Calculated properties

Formula, Symmetry, Case, Theory, Result, experiment
L12 CrPt3, -, (001) plane strained biaxially by +1.5%, DFT (PBEsol), min. optical phonon freq. at Γ (imag. as negative) 114.9 cm-1, -
LiS2, P2_1/c, -, WC, computed band gap 0.33 eV, -
PdTe2, P-3m1, -2% uniaxial strain along [11-20], rSCAN, computed band gap 0.00 eV, "unstrained PdTe2 (P-3m1): band gap 0 eV (a metal, no gap)"
Ga2AlAsSe2S, Cm, -, DFT (PBEsol), "speed of sound (longitudinal, polycrystalline) 4.070 km/s; polycrystalline transverse sound velocity 2.391 km/s; elastic Debye temperature θD 275.2 K", -
V3Te2, I4/mmm, -, SCAN+rVV10, volume 19.0 A^3/atom, -
PtAu2, P-3m1, -, HSE06 hybrid DFT, min. optical phonon freq. at Γ (imag. as negative) 49.33 cm-1, -
ordered Mg0.5Zn0.5S0.25Te0.5Se0.25, Pm, -, r2SCAN meta-GGA, crystal density 4.247 g/cc; mean nearest-neighbor separation 2.501 Å; lattice parameter a 5.957 Å; lattice parameter b 4.213 Å; lattice constant c 8.499 Å; β (conventional cell) 90.10 °, -
Ir3Ni, R-3m, -, HSE03, computed band gap 0.00 eV, -